Calculated properties

Q: What does DFT (PBEsol) give for Ga2AlAs3 in P3m1 (+2.4% biaxial strain in the (0001) plane, other dimensions held) (remark: without LO-TO splitting)?
A: The highest zone-center phonon is 349 cm-1.

Task: estimate the DFT (PBE) result for ScLuO3 in R-3c.
Answer: hole mass (harmonic mean over directions) 0.768 m_e

Q: What does GLLB-SC give for ScIn2GaN4 in P3m1 (-2.4% biaxial strain in the (0001) plane)?
A: The hole mass (harmonic mean over directions) is 0.708 m_e.

Q: What does DFT (PBEsol) give for Mg2HgZnSe4 in Cm?
A: The calculated smallest direct gap is 0.926 eV.

Task: estimate the DFT (PBE) result for CoFePt6 in I4/mmm.
Answer: density of states within about 0.4 eV of the Fermi level 1.151 states/eV per atom and largest spin moment on one atom 3.219 μB

Q: What does DFT (PBE) give for WNbCN in Pmm2 (on the lattice of TaNbCN)?
A: The calculated band gap is 0.00 eV.

Q: What does mBJ give for InSc2N3 in P-3m1 (+1.6% biaxial strain in the (0001) plane)?
A: The calculated smallest direct gap is 3.033 eV.

Task: estimate the rev-vdW-DF2 result for WNbS2Te2 in P3m1 (-3% uniaxial strain along [11-20], other dimensions held).
Answer: density of states at the Fermi level 0.904 states/eV per atom, energy relative to the unstrained cell 9.656 meV/atom and uniaxial stress, positive in tension -4.452 GPa

Task: estimate the DFT (PBEsol) result for Hf4CN in I-4m2 (-0.75% biaxial strain in the (001) plane).
Answer: volume 15.5 Å³/atom

Task: estimate the DFT (r2SCAN) result for GeBi2S2Te2 in I-4m2 (at 2 GPa).
Answer: calculated band gap 0.00 eV

Q: What does WC give for CaZrO3 (calcium zirconate) in I4/mcm (remark: doubtful: it includes the strain energy of another functional's geometry)?
A: The energy relative to the Pm-3m structure is -126.2 meV/atom.

Task: estimate the DFT (PBE) result for PbMgSe2 in P3m1 (at 2 GPa).
Answer: electron effective mass 0.41 m_e

Q: What does EAM (force field) give for NiAl9 in P-6m2?
A: The lowest optical phonon at the zone centre (negative if imaginary) is 32.55 cm⁻¹.

Task: estimate the SCAN result for YScAl4N6 in Cm (+1.5% biaxial strain in the (001) plane).
Answer: calculated smallest direct gap 2.075 eV

Task: estimate the PBE+D3(BJ) result for TeF4 (tellurium tetrafluoride) in P2_12_12_1.
Answer: hole mass (harmonic mean over directions) 0.690 m_e

Q: What does DFT (PBEsol) give for Nb3Mo3CuAl in R3 (+1.2% shear strain between [11-20] and [0001])?
A: The mean distance to the nearest neighbour is 2.553 Å, the shortest distance from Mo to its first shell of neighbours is 2.474 Å and the longest distance from Mo to its first shell of neighbours is 3.124 Å.

Task: estimate the PET-MAD-S 1.6 (machine-learned potential) result for an atomically thin sheet of BN (boron nitride).
Answer: mean in-plane Young's modulus of the sheet 246.7 N/m

Task: estimate the vdW-DF-C09 result for LiFeN in P6_3mc (-0.75% uniaxial strain along [0001]) (remark: without LO-TO splitting).
Answer: highest zone-center phonon 730 cm-1

Task: estimate the DFT (r2SCAN) result for Al3NPAs in P3m1 (remark: without LO-TO splitting).
Answer: highest zone-center phonon 694 cm-1

Task: estimate the DFT (LDA) result for FeRhPtAl in Pmmm.
Answer: magnetic moment 0.93 μB/atom

Task: estimate the PET-OMAD-S (machine-learned potential) result for TaVCSi in R3m.
Answer: volume 12.5 Å³/atom

Task: estimate the DFT (PBEsol) result for CdSnPSb in R3m (on the lattice of CdGePSb).
Answer: density of states within about 0.2 eV of the Fermi level 0.395 states/eV per atom and mean Fermi velocity 4.617 10⁵ m/s

Task: estimate the DFT (PBEsol) result for alpha-bismuth ferrite.
Answer: largest spin moment on one atom 3.684 μB
Measurements on it find an ordered moment of 4.11 μB (rhombohedrally distorted perovskite, single crystal, for Fe).

Q: What does SevenNet-l3i5 (machine-learned potential) give for rock-salt lanthanum nitride in Fm-3m?
A: The bulk modulus is 127 GPa.
As measured, LaN (Fm-3m) has a bulk modulus of 135.5 GPa (powder, high-pressure XRD).

Task: estimate the DFT (PBEsol) result for PbSn2C3 in P3m1.
Answer: density 7.973 g/cm³, mean distance to the nearest neighbour 2.190 Å, lattice constant a 3.612 Å, lattice constant c 8.862 Å and mean distance from the Sn site to its 4 nearest neighbours 2.194 Å

Task: estimate the DFT (PBE) result for TiSiO4 in Cmmm.
Answer: bulk modulus 236 GPa

Task: estimate the DFT (r2SCAN) result for ordered Sn0.25Ge0.625Si0.125 in Aem2.
Answer: calculated band gap 0.21 eV

Q: What does DFT (PBE) give for CoRuSi2Ge2 in R-3m (on the lattice of CoNiSi2Ge2)?
A: The density of states at the Fermi level is 0.522 states/eV per atom.

Q: What does r²SCANh give for TaSbO5 in Pmc2_1?
A: The calculated band gap is 1.52 eV.

Task: estimate the GFN1-xTB (tight binding) result for ordered Ga0.75Al0.25As in Pc.
Answer: energy relative to the Pmm2 order -0.164 meV/atom

Task: estimate the DFT (LDA) result for TiTaWN3 in Pm (at 4.5 GPa).
Answer: density of states within about 0.4 eV of the Fermi level 0.214 states/eV per atom

Q: What does mBJ give for ScGa4Al3N8 in Pm (-2% uniaxial strain along [100])?
A: The hole mass (harmonic mean over directions) is 0.847 m_e.